Simulation summary

formula, symmetry, system, theory, remark, result, measured
anatase TiO2, I41/amd, +1.6% uniaxial strain along [001], r2SCAN, doubtful: two programs disagree under PBEsol, κ_lat ⊥ c at 300 K 11.39 W m-1 K-1, "TiO2 (I41/amd): thermal conductivity 13.9 W/(m K) (film, 345 nm, in the basal plane, 295 K, beam-offset time-domain thermoreflectance)"
KZnP, P4/nmm, -, r2SCAN, doubtful: two programs disagree under PBEsol, κ_lat ⊥ c at 300 K 5.128 W m-1 K-1; c-axis lattice thermal conductivity at 300 K 1.372 W m-1 K-1, -
CdHg4Se5, I-4m2, -, PBEsol, doubtful, κ_lat ⊥ c at 300 K 1.085 W m-1 K-1, -
Bi2O2Se, I4/mmm, uniaxial strain ε = +0.5% along [001], PBEsol, doubtful, κ_lat ⊥ c at 300 K 3.333 W m-1 K-1, "unstrained Bi2O2Se (I4/mmm): thermal conductivity 1.74 W/(m K) (single crystal, in the basal plane, 300 K, frequency-domain thermoreflectance)"
BeZnS2, P-4m2, -, PBEsol, -, κ_lat ⊥ c at 300 K 32.95 W m-1 K-1; c-axis lattice thermal conductivity at 300 K 22.34 W m-1 K-1, -
Ag2GaBSe4, I-4, -, r2SCAN, doubtful, κ_lat ⊥ c at 300 K 0.861 W m-1 K-1, -
HfZrN2O, I4mm, -, r2SCAN, doubtful, κ_lat ⊥ c at 300 K 28.61 W m-1 K-1; c-axis lattice thermal conductivity at 300 K 13.24 W m-1 K-1, -
MgHg3Se4, I-42m, -, r2SCAN, doubtful, κ_lat ⊥ c at 300 K 0.546 W m-1 K-1, -
AgAl3As2Te2, P-4m2, -, PBEsol, doubtful: two programs disagree under PBEsol, κ_lat ⊥ c at 300 K 4.545 W m-1 K-1, -
rhombohedral perovskite LaAlO3, -, biaxially strained by +1.6% in the (10-10) plane, r2SCAN, doubtful: a label or description may not fit the structure that was computed, κ_lat ⊥ c at 300 K 9.447 W m-1 K-1; c-axis lattice thermal conductivity at 300 K 9.351 W m-1 K-1, "unstrained LaAlO3 (R-3c): thermal conductivity 0.32 W/(cm K) (single crystal, substrate at superconducting YBCO bolometer operating temperature)"
hexagonal LiO, P63/mmc, uniaxial strain ε = -1.5% along [11-20], r2SCAN, -, κ_lat ⊥ c at 300 K 8.667 W m-1 K-1, -
AgCuHgSnSe4, I-4, -, r2SCAN, doubtful, κ_lat ⊥ c at 300 K 1.031 W m-1 K-1, -
Cd5HgTe6, P31m, -, PBEsol, doubtful, κ_lat ⊥ c at 300 K 2.050 W m-1 K-1, -